crystal  symmetry  system  experiment  theory  remark  result
InSbSeTe2  R3m  sheet, 2 layers  -  PBE+D3(BJ)  -  cleavage energy 0.5 J/m2
beta-PtI2  P21/c  (010) surface, 8.5 Å film  -  PBEsol  -  conduction band minimum below the vacuum level 4.9 eV
boron phosphide  -  isolated sheet  -  PBE  -  unit-cell edge length a 3.215 Å; thickness t measured between outermost atomic centres 0.000 Å
rubidium graphite(10-10) slab  P6/mmm  8.6 Å film  -  PET-MAD-S 1.6 (machine-learned potential)  -  surface energy per unit area 2.7 J/m2
InGa4As5  I-4  (100) surface, 18.2 Å film  Ga0.8In0.2As (alloy, F-43m): band gap 1.13 eV (film, 300 K, direct; epitaxial single crystal on (100) GaAs, n = 1e17-1e18 cm-3, electroreflectance)  HSE06  -  computed band gap 1.4 eV
LiAgTaNbO6  R3  -  -  PBEsol  -  G_H 53.71 GPa; Young's modulus E in the Hill approximation 140.2 GPa; single-crystal elastic constant C11 195.8 GPa; single-crystal elastic constant C12 73.41 GPa; single-crystal elastic constant C13 80.68 GPa; single-crystal elastic constant C33 217.8 GPa
zinc germanium nitride(11-20) slab  R3m  4.8 Å film  -  SevenNet-l3i5+D3(BJ) (machine-learned potential)  -  surface energy per unit area 1.6 J/m2
WIrO4  Cmmm  -  -  PET-OMat-S (machine-learned potential)  doubtful: it relaxed to a cell whose proportions differ from the given one's by over 8%  G_H 89.51 GPa; Young's modulus E in the Hill approximation 239.3 GPa; ν (Hill average) 0.337; longitudinal sound velocity v_l (polycrystalline) 5.865 km/s; polycrystalline transverse sound velocity 2.912 km/s; θ_D from the mean sound velocity 430.6 K
SrCaTi2O6  Cmcm  -  -  HSE06  -  computed largest eigenvalue gap in the neighborhood of the Fermi level 3.561 eV; computed E_gap (HOMO-LUMO) 3.561 eV
TaWTe4  P-6m2  I substituting for Te (next to 3 W), 6.25% I  -  rev-vdW-DF2  doubtful: the cells may differ in a second way, such as a distortion that only some of them made, so their differences needn't come from the stated change  unit-cell edge length a 3.606 Å; lattice parameter c 13.84 Å; ⟨d_NN⟩ (dopant site, 3-fold coordination) 2.774 Å; volumetric strain based on volume per atom -0.809 %
Pd2SiGe  Pmc2_1  Bi substitutional on Ge (BiGe), 25% Bi  -  LDA  -  DOS near E_F (about ±0.4 eV) 0.327 states/eV per atom
HfO2  P42/nmc  -  HfO2 (phase not stated): band gap 5.55 eV  LAK  -  computed band gap 5.3 eV
HfZrTiN3  I4mm  O substitutional on N (ON) (next to 4 Hf, 1 Ti and 1 Zr), 16.7% O  -  revTPSS  -  DOS near E_F (about ±0.4 eV) 0.369 states/eV per atom
Ti4PdPt3Si4  P-43m  -  -  rSCAN  -  direction-averaged hole mass m_h (harmonic mean) 0.752 m_e
MnNiP  P-62m  Se substitutional on P (SeP) (next to 3 Mn and 6 Ni), 16.7% Se  -  TPSS  -  DOS near E_F (about ±0.4 eV) 0.654 states/eV per atom; degree of spin polarisation around E_F -36.87 %; net magnetic moment of the simulation cell (spin only) 13.67 μB; largest local spin magnetic moment μ_spin 2.397 μB
IrRh2Al3(0 0 1) slab  C2/m  19.0 Å film  -  PBE  doubtful: it includes the strain energy of another functional's geometry  surface energy per unit area 1.8 J/m2
scheelite-type rubidium pertechnetate(0 0 1) slab  -  6.5 Å film  -  MS2  -  computed min. direct gap 3.865 eV
MnP-type nickel monosilicide  Pnma  -  volume 12.09 Å³/atom (diffraction)  MACE-MPA-0 (machine-learned potential)  -  volume 12 Å3/atom
Ba2ScTaO6  Amm2  N substituting for O (next to 2 Ta), 1 in 18  -  WC  doubtful: it includes the strain energy of another functional's geometry  energy of substitution 4.4 eV
ZrTiCS  R3m  (11-20) surface, 6.7 Å film  -  vdW-DF-cx  -  DOS near E_F (about ±0.2 eV) 0.569 states/eV per atom
In2AlAs3(1 0 0) slab  I-4m2  6.3 Å film  -  HSE06@PBE  -  computed band gap 0.8 eV
Sn2PtSSe5  -  isolated sheet  -  PBEsol  -  computed largest eigenvalue gap in the neighborhood of the Fermi level 0.957 eV; computed E_gap (HOMO-LUMO) 0.957 eV
Zn4SSeTe2  P3m1  -  -  SevenNet-l3i5 (machine-learned potential)  without LO-TO splitting  highest-frequency Γ mode without LO–TO splitting 287 cm-1
CrNbC2(11-20) slab  P-6m2  4.4 Å film  -  PBE  doubtful  DOS near E_F (about ±0.2 eV) 1.172 states/eV per atom